ordered BiSb$_{0.75}$As$_{0.25}$ [R3m]
functional: r²SCAN+rVV10
theoretical VBM–CBM gap: 0.00 eV

MgPb [Pmma], (001) surface, 10.7 Å film
functional: PBE
vacuum work function: 3.92 eV

GeO$_{6}$Si$_{2}$ [C2]
functional: PBEsol
theoretical maximum gap around the Fermi energy: 4.677 eV
theoretical energy gap between occupied and unoccupied states: 4.677 eV

MnSe2 [Pa-3]
functional: LDA
D(E) averaged from about 0.4 eV below to about 0.4 eV above E$_{F}$: 0.830 states/eV per atom
DOS spin polarization near E$_{F}$: -79.79 %
maximum local spin moment: 1.358 μB
expt.: MnSe2 (cubic, Pa-3): ordered moment 5 μB (for Mn, 4.2 K)

phenacite-type Ge$_{3}$N$_{4}$, (0001) surface, film thickness 6.2 Å
functional: PBE
ionization potential (IP): 6.23 eV

Ge$_{2}$TaTi [Amm2], (010) surface, film thickness 4.5 Å
functional: PBE
vacuum work function: 3.60 eV

CoCuSi$_{4}$ [R$\bar{3}$m], Ge atom occupying a Si lattice site (GeSi) (10-fold site), in-plane biaxial strain of +4.5%, (0001) orientation (pseudocubic {111}), 1-in-16 substitution
functional: PBE
D(E) averaged from about 0.4 eV below to about 0.4 eV above E$_{F}$: 0.340 states/eV per atom

CuO$_{4}$Sr$_{2}$ [I4/mmm], (001) surface, film thickness 18.3 Å
functional: PBEsol
D(E) averaged from about 0.2 eV below to about 0.2 eV above E$_{F}$: 0.597 states/eV per atom

Cd$_{3}$S$_{2}$Se [P3m1]
functional: PBE
lattice parameter along the a axis: 4.256 Å
unit-cell parameter c: 10.44 Å

bcc Ta, (001) surface, film thickness 6.6 Å
functional: PET-MAD-S 1.6 (machine-learned potential)
surface energy: 2.96 J/m²
expt.: Ta (Im-3m): mean surface energy 2.5 J/m² (solid at melting point)

ordered LiAlSi$_{1.5}$Ge$_{0.5}$O$_{6}$ [P1]
functional: PBE
electron effective mass: 0.52 m_e

CSnTi$_{2}$ MAX phase, (11$\bar{2}$0) surface, film thickness 7.9 Å
functional: PBE
D(E) averaged from about 0.2 eV below to about 0.2 eV above E$_{F}$: 0.584 states/eV per atom

B$_{2}$Hf [P$\bar{3}$m1], neutral B-site vacancy (VB), 54 atoms/cell
functional: r2SCAN
avg. 1NN radial relaxation around the defect (+ outward, − inward): 0.074 Å
largest atomic shift in the host crystal: 0.074 Å

rhombohedral GeBiSbTe4 [R3m, no. 160]
functional: rev-vdW-DF2
electron effective mass: 0.10 m_e

AuNa$_{2}$ [I4/mcm], (101) surface, film thickness 11.2 Å
functional: PBE
vacuum work function: 2.81 eV

SiC [P63/mmc]
functional: PBE
mean atomic volume: 8.5 Å³ per atom
expt.: SiC (24-layer polytype, R3m): volume 10.37 Å³/atom (diffraction)